First-principles data

Within HISS, a neutral Hf-on-vanadium antisite defect in HfTa2VC3 [R3m] (28-atom supercell) is found to have a density of states within about 0.4 eV of the Fermi level of 0.356 states/eV per atom.
A (100)-oriented surface of Ru2CoNiAl4 [I4/mmm] (6.2-Å-thick slab) was studied in r2SCAN, where its density of states within about 0.2 eV of the Fermi level equals 0.644 states/eV per atom.
Within r2SCAN, Ga6PAs4Sb [Pm] is found to have a theoretical widest gap near the Fermi level of 0.483 eV and a theoretical gap between filled and empty levels of 0.483 eV.
A neutral vacant Rh site in FeRh2Pt [P4/mmm] (32-atom supercell, elemental reference states) was studied in r2SCAN+rVV10, where its formation energy equals 2.1 eV.
A neutral C vacancy (next to 6 Ti) in Ti3CrC4 [R-3m] (32-atom cell) was studied in r2SCAN, where its mean outward shift of the defect site's first shell of neighbours equals 0.083 Å and its largest shift of a host atom equals 0.094 Å.
Within LDA, NpB2C [R-3m] is found to have a density of states within about 0.4 eV of the Fermi level of 1.311 states/eV per atom, a spin polarisation near the Fermi level of 66.60 % and a largest spin moment on one atom of 2.758 μB. In experiments on it, the ordered moment is 1.05 μB (for Np, 4 K, 237Np Mössbauer spectroscopy).
FrAgS [Cmcm] was studied in LDA (remark: doubtful: it includes the strain energy of another functional's geometry), where its formation energy equals -0.6 eV/atom.
A (110)-oriented film of PdNi4 (~8 Å thick ({210} of the parent cubic lattice)) was studied in HSE06, where its net magnetic moment equals 0.8 μB/atom.
Within r2SCAN+SOC, a neutral Ge vacancy (site 6 of 7) in Ge7Si5 [Pm] (24-atom cell, Si-rich) (remark: doubtful: it includes the strain energy of another functional's geometry) is found to have a formation energy of 3.7 eV.
A (11-20)-oriented surface of Pb2SnSTe2 [P-3m1] (8.8-Å-thick slab) was studied in LDA, where its ionization energy equals 4.7 eV.
SrMg4Y3 [P4/mmm] was studied in r2SCAN+SOC, where its density of states within about 0.4 eV of the Fermi level equals 0.928 states/eV per atom.
Within rev-vdW-DF2, NbIr4Al5 [P4/mmm] is found to have a theoretical band gap of 0.0 eV.
A Se-on-N substitution (next to 4 W) in TaWN2 [P3m1] (25% Se doping) was studied in r2SCAN, where its density of states within about 0.4 eV of the Fermi level equals 0.395 states/eV per atom.
An O-on-N substitution in Ba4N2FBr [R-3m] (sublattice concentration 1/8) was studied in PBEsol (remark: doubtful), where its net spin moment of the cell equals 0.316 μB and its largest spin moment on one atom equals 0.009 μB.
Within MACE-MPA-0 (machine-learned potential), a neutral Pb-on-Ba antisite defect (site 1 of 2) in Ba3Ti2PbO9 [Amm2] (30-atom supercell, elemental reference states) is found to have a formation energy of 3.8 eV.
Co4PtAl5 [P4/mmm] was studied in optB86b-vdW+SOC, where its density of states within about 0.2 eV of the Fermi level equals 0.348 states/eV per atom.
Within LDA, a sheet of Co2AsTe2 [P63/mmc] (4 layers) is found to have a density of states within about 0.2 eV of the Fermi level of 0.556 states/eV per atom.
An Y-on-Sn substitution in kesterite Cu2ZnSnS4 (sublattice concentration 1/4) was studied in MACE-MPA-0 (machine-learned potential), where its substitution energy equals -3.0 eV.
Within PBEsol, Fr2Na3Br5 [C2/m] (remark: doubtful) is found to have a hole mass (harmonic mean over directions) of 1.348 m_e.
ellisite (Tl3AsS3) [R3m] was studied in r2SCAN, where its formation energy equals -0.4 eV/atom.
A (100)-oriented film of SrLa4Pt4 (thickness: approx. 10 Å, indexing: ordered cell, substitution: Y for outermost La) was studied in HSE06, where its density of states within about 0.2 eV of the Fermi level equals 0.559 states/eV per atom.
A neutral vacant Sb site (site 2 of 3) in In7As2Sb5 [C2/m] (42-atom supercell, elemental reference states) was studied in optPBE-vdW (remark: doubtful: it includes the strain energy of another functional's geometry), where its formation energy equals 0.2 eV.
A sheet of InSbSSe2 [P3m1] (2 layers) was studied in rVV10 (remark: doubtful), where its ionization energy equals 5.1 eV.
A (100)-oriented surface of ErCu2Si2 [I4/mmm] (5.9-Å-thick slab) was studied in PBEsol, where its net magnetic moment equals 0.5 μB/atom.
Within PBEsol, a (110)-oriented surface of HfV2WN2 [P4mm] (4.3-Å-thick slab) is found to have a work function of 3.9 eV.
Within PBEsol, a neutral vacant Mg site (11-fold site) in Mg4Au2Sn [R-3m] (28-atom supercell) is found to have a density of states within about 0.4 eV of the Fermi level of 0.362 states/eV per atom.
Within HSE06, In4GaAl3Sb8 [Fmm2] is found to have a theoretical widest gap near the Fermi level of 0.932 eV and a theoretical gap between filled and empty levels of 0.932 eV.
A (11-20)-oriented surface of ZnIn4P4S [R3m] (6.2-Å-thick slab) was studied in r2SCAN, where its mean distance to the nearest neighbour equals 2.454 Å, its distance between the film's outermost nuclei equals 4.657 Å and its shortest distance between two atoms equals 2.281 Å.
Neutral interstitial In in Sr6AgIn [C2/m] (32-atom supercell, elemental reference states) was studied in optB88-vdW (remark: doubtful: it includes the strain energy of another functional's geometry), where its formation energy equals -0.7 eV.
Within LDA, an As-on-Sn substitution in YZnSn [P63/mmc] (sublattice concentration 1/12) is found to have a density of states within about 0.4 eV of the Fermi level of 0.250 states/eV per atom.
A Bi-on-Si substitution in V6SiC3 [P21/m] (sublattice concentration 1/4) was studied in OFR2, where its density of states within about 0.4 eV of the Fermi level equals 0.681 states/eV per atom.
Within rev-vdW-DF2, TiTaCo2Al4 [P4mm] is found to have a density of states within about 0.4 eV of the Fermi level of 0.689 states/eV per atom.